compound  symmetry  system  method  remark  calculated bandgap [eV]  experimental value
LaAgMgAl4  P4/mmm  -  HSE12s  -  0.00  -
VRuSi  P6_3/mmc  -  PBEsol  -  0.00  -
Y4HfZrN6  C2/m  -3.6% biaxial strain in the (001) plane  HSE06  -  0.00  -
ZrSnO4  C2/c  -  MN15  -  6.93  -
In3AlP3Sb  R3m  +2.25% shear strain between [0001] and [11-20]  HISS  -  0.57  -
Ta3MoZn2C2  P3m1  -  r²SCAN+SOC  -  0.00  -
ordered RbSe0.75S0.25  P3m1  -  HSE06  -  2.15  -
Cs2SrZnI2Br4  I4/mmm  -  optB88-vdW+U+SOC  -  2.18  -
LaV2CoIr  Cmcm  on the lattice of LaTi2CoIr  r²SCAN+rVV10  -  0.00  -
CaWO4  I4_1/a  -  HSE06  -  5.65  -
CoCuAl2  Pmc2_1  -  HSE06  -  0.00  -
Sr2CuInO3Se  P4/nmm  on the lattice of Sr2CuInO3S  HSE06  -  1.93  unstrained Sr2CuInO3Se (P4/nmm): band gap 1.88 eV (powder, diffuse reflectance)
KBa2BiO5  Immm  -  HSE06  -  2.95  -
Ga2Al2N3P  Cmm2  -  HSE06  -  0.87  -
Mg2AgPtSb2  P-4m2  -  MN12-SX  -  0.00  -
PdTe  Cmcm  -  HSE12  -  0.00  PdTe (NiAs type, P63/mmc): band gap 0 eV (a metal, no gap)
Fe2O3  R-3c  -  BEEF-vdW  -  0.00  band gap 2.2 eV (hematite)
Pb2MgSnSe4  P2/m  +2.25% uniaxial strain along [010]  SG4  -  0.00  -
BiGaF6  R-3  on the lattice of BiInF6  DD-r²SCANH+SOC  doubtful: a control may not isolate what it is meant to, or may not be quite as described  7.88  -
CuAgB2S4  I-4  -1.2% biaxial strain in the (100) plane  r²SCANh  -  2.73  -
BaAuSiGe2  I4mm  -  HSEsol+SOC  -  0.00  -
Mo  Im-3m  +3% uniaxial strain along [001], other dimensions held  HSE06  -  0.00  unstrained Mo (Im-3m): band gap 0 eV (a metal, no gap)
Pd2FeAu  P4/mmm  -  MN15-L  -  0.00  -
Ag4Zn2Si2Se3S5  P1  +4.5% uniaxial strain along [100]  HSE06  -  2.35  -